DFT results

crystal	symmetry	system	theory	remark	result	experimental value
cubic cobalt ruthenium arsenide CoRuAs	F-43m	-	r²SCAN	doubtful	νH 0.392; longitudinal sound speed in the polycrystalline material 5.327 km/s	-
orthorhombic In2AsP	Pmn2_1	-	LDA	doubtful: it includes the strain energy of another functional's geometry	energy relative to the ordered Cm structure -0.945 meV atom⁻¹	-
tetragonal cesium silver fluoride CsAgF4	P4/mmm	-	LDA	-	lowest zone-center optical phonon frequency (negative if imaginary) 23.81 cm^-1	-
BaCa2Zn2CdSn	R3m	-	PBEsol	-	volume per atom 28.0 Å³/atom	-
tetragonal Mn2IrCo2PtAl2	P-4m2	-	SevenNet-0 (machine-learned potential)	-	Hill shear modulus 31.27 GPa; Young's modulus (Voigt–Reuss–Hill average) 89.04 GPa; elastic stiffness coefficient c11 259.1 GPa; elastic stiffness coefficient c12 135.3 GPa; elastic stiffness coefficient c13 187.7 GPa; elastic stiffness coefficient c33 211.9 GPa	-
monoclinic palladium platinum selenide Pd4PtSe	C2/m	-	PBEsol	-	calculated density 12.92 g/cc; average nearest-neighbor distance 2.546 Å; a-axis lattice constant 9.147 Å; b-axis length 4.338 Å; unit-cell parameter c 5.390 Å; angle β between the conventional lattice vectors a and c 122.8 degrees	-
tetragonal Nb-W compound Nb3W2	I4/mmm	-	PET-MAD-S 1.6 (machine-learned potential)	-	formation energy from the elements -0.02 eV atom⁻¹	-
monoclinic Ca-Cd-Cu compound Ca2Cd3Cu2	C2/m	-	r²SCAN	-	volume per atom 21.7 Å³/atom	-
monoclinic CdTeSe2	C2/m	-	LDA	-	volume per atom 24.8 Å³/atom	-
orthorhombic W-Mo-Co compound W2MoCo3	Pmm2	-	HSE06	-	DOS near EF (about ±0.2 eV) 0.615 states/eV per atom	-
CoSnO3	R-3	-3% uniaxial strain along [0001]	PET-OMat-S (machine-learned potential)	-	total energy per atom referenced to zero strain 4.877 meV atom⁻¹; axial stress under uniaxial loading (tensile positive) -4.633 GPa	-
tetragonal Mg-Zr compound Mg5Zr3	I4/mmm	(001) plane strained biaxially by -1.5%	EAM (force field)	-	volume per atom 21.1 Å³/atom	-
Fe2Ni9Ge	P4/mmm	-	PBEsol+SOC	-	DOS near EF (about ±0.4 eV) 0.860 states/eV per atom; largest on-site spin moment 2.870 μB; max. abs. orbital moment on a single atom 0.054 μB	-
TaV3O8	R-3	on the lattice of TaIr3O8	MACE-MPA-0 (machine-learned potential)	-	elastic stiffness coefficient c11 245.8 GPa; elastic stiffness coefficient c12 209.4 GPa; elastic stiffness coefficient c13 177.1 GPa; elastic stiffness coefficient c33 136.8 GPa; elastic stiffness coefficient c44 63.67 GPa	-
In2Ga2SeTe3	R3m	-	PBEsol	-	volume per atom 25.7 Å³/atom	-
hexagonal CdTe	-	under +1.2% shear between [11-20] and [1-100]	mTASK	-	calculated band gap 2.05 eV	CdTe (wurtzite, P63mc): band gap = 1.53 eV (nanostructure, micro-photoluminescence)